DFT results

full-Heusler MnCo2Si, +2% biaxial strain in the (111) plane | DFT (LDA) (remark: doubtful: the smearing may have much effect on the result) | magnetic moment per atom: 1.2 μ_B/atom; vs lab value: unstrained MnCo2Si (L2_1 full Heusler, Fm-3m): saturation moment per atom 1.275 μB